Simulation summary

spinel MgS4Sc2, starting from the I41/amd structure / DFT-LDA / theoretical smallest direct gap 1.336 eV [measured: band gap 3.0 eV (powder, 300 K, optical)]
ordered Ge0.2Si0.8 (R3m), +2% [0001] uniaxial strain / DFT (PBE) / theoretical smallest direct gap 1.280 eV
Al3B5N8 (Pmm2), external pressure of 2 GPa / HSE06@PBE / theoretical smallest direct gap 4.303 eV
GeSi3 (P-4m2) / DFT (PBEsol) / theoretical smallest direct gap 0.567 eV
MgZnO2 (P3m1), +3.6% uniaxial strain along [0001], other dimensions held / DFT-LDA / theoretical smallest direct gap 1.710 eV [measured: MgZnO2 (alloy, P63mc): band gap 4.5 eV (film)]
ordered Si0.5Ge0.5 (P6_3mc) / PBE0@PBE / theoretical smallest direct gap 1.531 eV
ordered Hf0.5Zr0.5Se2, 2D slab, uniaxial strain ε_xx = -1.5%, x ∥ shortest lattice vector / hybrid DFT (HSE06) / theoretical smallest direct gap 0.960 eV
InSSbTe2, 2D slab / HSEsol / theoretical smallest direct gap 1.078 eV
ordered Cd0.75Zn0.25Se (P3m1) / DFT (PBE) / theoretical smallest direct gap 0.551 eV
MoO9W2 (Cmmm), +2% (001) biaxial strain, out-of-plane dimension fixed / WC (remark: doubtful: the gap is so narrow that the bands may be crossed or inverted) / theoretical smallest direct gap 0.782 eV
ordered Si2.75Ge0.25N4 (P1), -1% [001] uniaxial strain / DFT (r2SCAN) / theoretical smallest direct gap 5.136 eV
AlO3Sc (R3c) / DFT (PBEsol) / theoretical smallest direct gap 4.863 eV